First-principles data

crystal, space group, system, functional, theoretical minimum direct band gap [eV], expt.
orthorhombic lead scandium niobate, Pmm2, -, mBJ, 2.910, "Pb2ScNbO6 (alloy, Pm-3m): band gap = 3.2 eV (optical absorption edge)"
AlB5N6, Amm2, -, HSE06@PBE, 4.479, -
orthorhombic Ti₂CaBaO₆, Pmm2, under uniaxial strain of +1.5% in the [010] direction, HSE03, 3.395, -
orthorhombic Ga₂B₂N₃As, Pmm2, at 6 GPa, HSE06@PBE, 1.999, -